Computed values

According to r2SCAN meta-GGA, AlHf<sub>2</sub>Mn<sub>3</sub> in P6<sub>3</sub>/mmc has a computed bandgap of 0.00 eV.
In experiments on Cu2S3Si (Cc), the band gap is 2.56 eV (powder). According to HSE06 hybrid DFT, monoclinic Cu<sub>2</sub>S<sub>3</sub>Si in Cc has a computed bandgap of 2.46 eV.
At the r2SCAN meta-GGA level, O<sub>6</sub>Ru<sub>2</sub>Te in P4<sub>2</sub>/mnm shows a computed bandgap of 0.00 eV.
According to r2SCAN+rVV10, Bi2AlO5 in P1 has a computed bandgap of 0.87 eV.
According to r2SCAN+U, InMnMoO<sub>4</sub> in Imma has a computed bandgap of 1.61 eV.
At the r2SCAN meta-GGA level, Ga<sub>2</sub>Mg<sub>2</sub>O<sub>5</sub> in Pmma shows a computed bandgap of 2.75 eV.
At the HSE06 hybrid DFT level, BaLa<sub>2</sub>Ni<sub>2</sub>O<sub>12</sub>PbRu<sub>2</sub> in R-3 shows a computed bandgap of 1.70 eV.
According to HSE06 hybrid DFT, BaO<sub>5</sub>RuSn in Pbam has a computed bandgap of 1.95 eV.
According to r2SCAN+U+rVV10, BiCoMn2O6 in P42/n has a computed bandgap of 0.00 eV.
As measured, Li3PO4 (Pnma) has an optical gap of 8.16 eV (single crystal, 293 K, optical absorption edge at K = 100 cm-1). At the HSE06 hybrid DFT level, Li3PO4 in Pnma shows a computed bandgap of 7.87 eV.
According to DD-RSH-CAM with spin-orbit coupling, ZnGa2SiAs4 in I-4 has a computed bandgap of 1.31 eV.
According to HSE06 hybrid DFT, ordered KHg<sub>0.5</sub>Zn<sub>0.5</sub>H<sub>2</sub> in I-42m has a computed bandgap of 3.79 eV.
According to HSE06 hybrid DFT, Ca<sub>6</sub>F<sub>24</sub>Pd<sub>5</sub>Rh in Fmmm has a computed bandgap of 2.89 eV.
According to HSE06 hybrid DFT, GaO<sub>6</sub>Sc<sub>2</sub>Ti in R-3 has a computed bandgap of 4.28 eV.
According to HSE06 hybrid DFT, BO<sub>5</sub>RuY in P-1 has a computed bandgap of 1.42 eV.
Experimentally, CaTe (Fm-3m) has an optical gap of 4.1 eV. At the HSE06 hybrid DFT level, CaTe in P6<sub>3</sub>/mmc shows a computed bandgap of 2.41 eV.